DFT results

Crystal  Space group  Case  Theory  Result  lab value
Ca4N2BrI  R-3m  -  r2SCAN  lattice constant a 3.756 angstrom; length of lattice vector c 42.35 angstrom  -
D022 Pt3V  I4/mmm  -  r2SCAN  lattice constant a 3.861 angstrom; length of lattice vector c 7.904 angstrom  a = 3.861, c = 7.824 Å (diffraction)
IrNb3  Pm-3n  Cr_Nb, 1-in-24 replacement  PBEsol  lattice constant a 5.094 angstrom; mean dopant-site bond length (CN = 14) 2.931 angstrom; per-atom volume change ΔV/V_0 -1.042 %  -
PtTeSe4  -  sheet  r2SCAN  lattice constant a 3.806 angstrom; cell length b 6.585 angstrom; height difference Δz between the highest and lowest atoms 3.154 angstrom  -
ordered Hf0.5Ti0.5SiO4  Pm  Er_Hf, 1-in-4 replacement  PBEsol  lattice constant a 4.413 angstrom; cell length b 2.896 angstrom; length of lattice vector c 9.060 angstrom; mean dopant-site bond length (CN = 6) 2.120 angstrom; per-atom volume change ΔV/V_0 0.688 %  -
SrHfO3  Cmcm  Er substituting for Sr (8-fold site), 25% Er  PBEsol  lattice constant a 8.036 angstrom; cell length b 8.151 angstrom; length of lattice vector c 8.161 angstrom; mean dopant-site bond length (CN = 8) 2.656 angstrom; per-atom volume change ΔV/V_0 -1.095 %  -
RbMgCrBr6  P312  -  HSE06  lattice constant a 6.745 angstrom; length of lattice vector c 7.791 angstrom; theoretical density 3.468 g/cm³; average nearest-neighbor distance 2.644 angstrom; minimum nearest-neighbour distance 2.522 angstrom  -
SnTa3  Pm-3n  -  r2SCAN  lattice constant a 5.294 angstrom; theoretical density 14.81 g/cm³; average nearest-neighbor distance 2.725 angstrom; mean interatomic distance between tin and its 12 nearest neighbouring atoms 2.959 angstrom  a = 5.278 Å (beta-W type, polycrystal, X-ray diffraction)
Sc3InN4  Cmmm  Zr substituting for Sc (site 3 of 3), 1 in 12  r2SCAN  lattice constant a 6.423 angstrom; cell length b 12.87 angstrom; length of lattice vector c 4.549 angstrom; mean dopant-site bond length (CN = 6) 2.257 angstrom; per-atom volume change ΔV/V_0 0.339 %  -
Ti8Si2C3N3  P-3m1  Zr substituting for Ti (next to 6 N), 4.17% Zr  r2SCAN  lattice constant a 3.042 angstrom; length of lattice vector c 22.64 angstrom; mean dopant-site bond length (CN = 6) 2.207 angstrom; per-atom volume change ΔV/V_0 1.207 %  -
YRuPdSi2  I-4m2  -  r2SCAN  lattice constant a 4.058 angstrom; length of lattice vector c 10.03 angstrom  -
RbLiAg2Br4  I222  Cd substituting for Ag, 1 in 8  r2SCAN  lattice constant a 7.259 angstrom; cell length b 7.645 angstrom; length of lattice vector c 8.543 angstrom; mean dopant-site bond length (CN = 2) 2.821 angstrom; per-atom volume change ΔV/V_0 -0.432 %  -
NdSbTe  P4/nmm  -  PBEsol  lattice constant a 4.311 angstrom; length of lattice vector c 9.163 angstrom; theoretical density 7.676 g/cm³; average nearest-neighbor distance 3.118 angstrom; minimum nearest-neighbour distance 3.048 angstrom  a = 4.312, c = 9.371 Å
BaInTeO6  P312  -  PBEsol  lattice constant a 5.472 angstrom; length of lattice vector c 5.604 angstrom  -
magnesium aluminate  I4_1/amd  Au_Al, 1-in-8 replacement  HSE06  lattice constant a 5.834 angstrom; length of lattice vector c 8.106 angstrom; mean dopant-site bond length (CN = 6) 2.150 angstrom; per-atom volume change ΔV/V_0 4.555 %  -
h-yttrium indium oxide  -  Nb_In, 1-in-6 replacement  HSE06  lattice constant a 6.286 angstrom; length of lattice vector c 12.24 angstrom; mean dopant-site bond length (CN = 5) 1.953 angstrom; per-atom volume change ΔV/V_0 -0.430 %  -